compound & symmetry & system & functional & remark & result & observed \\
\hline
GaPb & R-3m & - & r2SCAN & - & density of states N(E) averaged over approximately EF ± 0.2 eV 0.434 states/eV per atom; mean Fermi velocity ⟨vF⟩ 12.65 10⁵ m/s & - \\
Zr2Ti3N5 & C2/m & -2.4% uniaxial strain along [001] & SevenNet-l3i5 (machine-learned potential) & - & energy relative to the unstrained structure 5.658 meV per atom; σ_uniaxial (tensile > 0) -6.957 GPa & - \\
AlNbO4 & Pbcn & -2.4% (001) biaxial strain & r2SCAN & doubtful & harmonic mean of the directional hole effective masses 1.043 m₀ & - \\
ordered InGa0.5Al0.5O3 & R3 & +1.5% (11-20) biaxial strain & SevenNet-l3i5 (machine-learned potential) & - & energy relative to the unstrained structure 4.085 meV per atom; ⟨σ∥⟩ (tension positive) 3.848 GPa & - \\
LaSc5Al2O12 & Cm & - & PBEsol & - & formation energy -3.42 eV per atom & - \\
ZrMoC2 & R-3m & under uniaxial strain of -2.4% in the [0001] direction & PBE & - & density of states N(E) averaged over approximately EF ± 0.2 eV 0.349 states/eV per atom; mean Fermi velocity ⟨vF⟩ 4.760 10⁵ m/s; energy relative to the unstrained structure 9.221 meV per atom; σ_uniaxial (tensile > 0) -10.57 GPa & - \\
Ta3Si4C5Ge2 & Cm & - & PET-OMat-S (machine-learned potential) & - & lowest Γ-point phonon frequency excluding acoustic modes (imaginary reported as negative) -32.52 cm⁻¹ & - \\
fcc Ir & Fm-3m & -0.75% (111) biaxial strain & PBE & - & V/N 14.3 A^3/atom & unstrained Ir (Fm-3m): volume 14.15 Å³/atom (diffraction) \\
HgZn2STe2 & P3m1 & - & Stillinger-Weber (force field) & - & lowest Γ-point phonon frequency excluding acoustic modes (imaginary reported as negative) 41.86 cm⁻¹ & - \\
PtNiAl3 & P3m1 & - & LDA & - & theoretical bandgap energy 0.00 eV & - \\
pyrite-type SnO2 & - & - & rigid-ion Morse (force field) & - & θD from elastic constants 615.4 K & SnO2 (rutile, P42/mnm): Debye temperature 563 K \\
Ni6InAs & P4/mmm & +2.4% (100) biaxial strain & rSCAN & - & theoretical bandgap energy 0.00 eV & - \\
Al3PAs2 & I-4m2 & - & GFN1-xTB (tight binding) & - & V/N 21.5 A^3/atom & - \\
Cs2HgS2O6 & R-3m & - & revPBE & doubtful: it relaxed to a cell whose proportions differ from the given one's by over 8% & harmonic mean of the directional hole effective masses 8.890 m₀ & - \\
ScRuGa2 & Fm-3m & - & PBE & - & formation energy -0.50 eV per atom & - \\
stishovite-type BeF2 & - & - & PBE & - & volumetric mass density 3.262 g/cc; average distance from each atom to its closest neighbor 1.702 angstrom; unit-cell edge length a 4.342 angstrom; lattice constant c 2.539 angstrom; closest interatomic contact involving beryllium 1.702 angstrom & BeF2 (amorphous, glass): density 1.982 g/cm³ \\
ordered In0.1Ga0.1Al0.8P & Cm & - & GFN1-xTB (tight binding) & - & V/N 22.0 A^3/atom & - \\
NbAsI & Cm & under uniaxial strain of -3% in the [100] direction & PBE & - & unit-cell edge length a 18.92 angstrom; cell parameter along the b axis 3.613 angstrom; lattice constant c 6.929 angstrom; volumetric mass density 6.203 g/cc; average distance from each atom to its closest neighbor 2.624 angstrom; minimum distance from Nb to its nearest neighbors 2.474 angstrom & - \\
ordered PbS0.5Se0.25Te0.25 & Pmmm & - & SevenNet-0 (machine-learned potential) & without LO-TO splitting & highest phonon wavenumber at q = 0 (without LO–TO splitting) 185 cm⁻¹ & - \\
AlLi & P-6m2 & with the lattice vectors of AlZn & PBEsol & - & lowest Γ-point phonon frequency excluding acoustic modes (imaginary reported as negative) 213.4 cm⁻¹ & - \\
ordered Hf0.5Zr0.25Ti0.25N & P2/m & -2% (100) biaxial strain & PBEsol & - & maximum distance from Zr to its first-shell neighbors 2.232 angstrom; strain perpendicular to the (100) plane 1.685 % & - \\
ThRh2 & P6_3/mmc & at 4.5 GPa & PET-OMat-S (machine-learned potential) & - & lowest Γ-point phonon frequency excluding acoustic modes (imaginary reported as negative) 70.00 cm⁻¹ & - \\
ordered Zr0.5Ti0.5VCo2Si2 & Pm & - & PBEsol & - & theoretical bandgap energy 0.00 eV & - \\
tetragonal BaTiO3 & P4mm & - & revPBE+U & - & V/N 13.8 A^3/atom & volume 12.85 Å³/atom (diffraction) \\
ordered CsTlI1.5Cl1.5 & R3m & -0.5% (0001) biaxial strain & GLLB-SC & - & theoretical bandgap energy 0.99 eV & - \\
Pt3Au & Pm-3m & - & PBE & doubtful & mean Fermi velocity ⟨vF⟩ 3.482 10⁵ m/s & - \\
HfTa2Ge6 & C222 & - & optB88-vdW & - & theoretical bandgap energy 0.00 eV & - \\
CdI2 & P4_2/nmc & - & LDA & - & C33 18.06 GPa; C44 8.39 GPa; Poisson's ratio (Voigt–Reuss–Hill average) 0.319 & CdI2 (CdI2 type, P-3m1): Poisson's ratio 0.305 (298 K, Hill average from single-crystal constants, Brillouin scattering) \\
WRuIr2O8 & Cmmm & -2% (100) biaxial strain & r2SCAN & - & V/N 10.6 A^3/atom & - \\
ordered Hf0.75Zr0.25S2 & C2/m & - & rev-vdW-DF2 & - & theoretical bandgap energy 0.80 eV & - \\
PbSnF4 & C222_1 & starting geometry C2221, variant 1 & rev-vdW-DF2 & - & theoretical bandgap energy 3.27 eV & PbSnF4 (fluorite, Fm-3m): band gap 3.5 eV (quenched to room temperature) \\
Ag2ZnIn2S5 & P3m1 & - & LDA & - & density of states N(E) averaged over approximately EF ± 0.4 eV 0.311 states/eV per atom & - \\